DFT results

CuAu-ordered CuInTe<sub>2</sub> in P-4m2, No. 115
functional: PBEsol
second-order elastic constant C<sub>44</sub>: 27.74 GPa
ν<sub>H</sub>: 0.325
longitudinal sound speed in the polycrystalline material: 3.585 km s⁻¹
speed of sound (shear waves, polycrystal): 1.827 km s⁻¹
Debye temperature from elastic wave velocities: 196.9 K
observed: CuInTe2 (I-42d): longitudinal speed of sound 3.516 km/s (polycrystal, 295 K, ultrasonic pulse-echo), transverse speed of sound 1.853 km/s (polycrystal, 295 K, ultrasonic pulse-echo); CuInTe2 (chalcopyrite, I-42d): Debye temperature 195 K; CuInTe2 (I-42d): Poisson's ratio 0.313

LiFe2SiP in I4mm
functional: SevenNet-l3i5 (machine-learned potential)
second-order elastic constant C<sub>44</sub>: 54.39 GPa
ν<sub>H</sub>: 0.334
longitudinal sound speed in the polycrystalline material: 7.225 km s⁻¹
speed of sound (shear waves, polycrystal): 3.611 km s⁻¹
Debye temperature from elastic wave velocities: 507.6 K

Hg<sub>6</sub>S<sub>5</sub>Te in P3m1, No. 156
functional: PBEsol
second-order elastic constant C<sub>44</sub>: 11.55 GPa
ν<sub>H</sub>: 0.381
longitudinal sound speed in the polycrystalline material: 3.102 km s⁻¹
speed of sound (shear waves, polycrystal): 1.359 km s⁻¹
Debye temperature from elastic wave velocities: 152.7 K

Pb<sub>2</sub>CdS<sub>2</sub>Se in P-3m1, No. 164
functional: PET-OMAD-S (machine-learned potential)
second-order elastic constant C<sub>44</sub>: 32.45 GPa
ν<sub>H</sub>: 0.329
longitudinal sound speed in the polycrystalline material: 3.435 km s⁻¹
speed of sound (shear waves, polycrystal): 1.733 km s⁻¹
Debye temperature from elastic wave velocities: 199.6 K

Rh<sub>5</sub>Co in P4/mmm, No. 123
functional: PET-OMat-S (machine-learned potential)
second-order elastic constant C<sub>44</sub>: 168.3 GPa
ν<sub>H</sub>: 0.221
longitudinal sound speed in the polycrystalline material: 5.662 km s⁻¹
speed of sound (shear waves, polycrystal): 3.387 km s⁻¹
Debye temperature from elastic wave velocities: 468.0 K

MgSc<sub>2</sub>Ga in P4/mmm, No. 123
functional: PET-OMat-S (machine-learned potential)
remark: doubtful: it relaxed to a cell whose proportions differ from the given one's by over 8%
second-order elastic constant C<sub>44</sub>: 66.59 GPa
ν<sub>H</sub>: 0.289
longitudinal sound speed in the polycrystalline material: 5.243 km s⁻¹
speed of sound (shear waves, polycrystal): 2.854 km s⁻¹
Debye temperature from elastic wave velocities: 345.9 K

Be<sub>3</sub>ZnS<sub>3</sub>Se in P3m1, No. 156
functional: MACE-MPA-0 (machine-learned potential)
second-order elastic constant C<sub>44</sub>: 37.79 GPa
ν<sub>H</sub>: 0.276
longitudinal sound speed in the polycrystalline material: 6.514 km s⁻¹
speed of sound (shear waves, polycrystal): 3.626 km s⁻¹
Debye temperature from elastic wave velocities: 469.4 K

Rb2Ga2SiGe in P-6m2
functional: MACE-MPA-0 (machine-learned potential)
second-order elastic constant C<sub>44</sub>: 14.21 GPa
ν<sub>H</sub>: 0.233
longitudinal sound speed in the polycrystalline material: 3.936 km s⁻¹
speed of sound (shear waves, polycrystal): 2.322 km s⁻¹
Debye temperature from elastic wave velocities: 246.8 K

SnSbSe<sub>3</sub> in R-3, No. 148
functional: SevenNet-0+D3(BJ) (machine-learned potential)
remark: doubtful: it relaxed to a cell whose proportions differ from the given one's by over 8%
second-order elastic constant C<sub>44</sub>: 9.55 GPa
ν<sub>H</sub>: 0.409

RaSnF6 in R-3
functional: PET-MAD-S 1.6 (machine-learned potential)
second-order elastic constant C<sub>44</sub>: 11.28 GPa
ν<sub>H</sub>: 0.292
longitudinal sound speed in the polycrystalline material: 3.388 km s⁻¹
speed of sound (shear waves, polycrystal): 1.837 km s⁻¹
Debye temperature from elastic wave velocities: 245.4 K

NiPdZn<sub>2</sub>As<sub>2</sub> in P-4m2, No. 115
functional: PET-OMat-S (machine-learned potential)
second-order elastic constant C<sub>44</sub>: 30.33 GPa
ν<sub>H</sub>: 0.390
longitudinal sound speed in the polycrystalline material: 4.280 km s⁻¹
speed of sound (shear waves, polycrystal): 1.821 km s⁻¹
Debye temperature from elastic wave velocities: 240.1 K

Zr<sub>3</sub>ZnPtNiAl<sub>3</sub> in P-6, No. 174
functional: PBEsol
second-order elastic constant C<sub>44</sub>: 106.6 GPa
ν<sub>H</sub>: 0.288
longitudinal sound speed in the polycrystalline material: 5.637 km s⁻¹
speed of sound (shear waves, polycrystal): 3.077 km s⁻¹
Debye temperature from elastic wave velocities: 399.9 K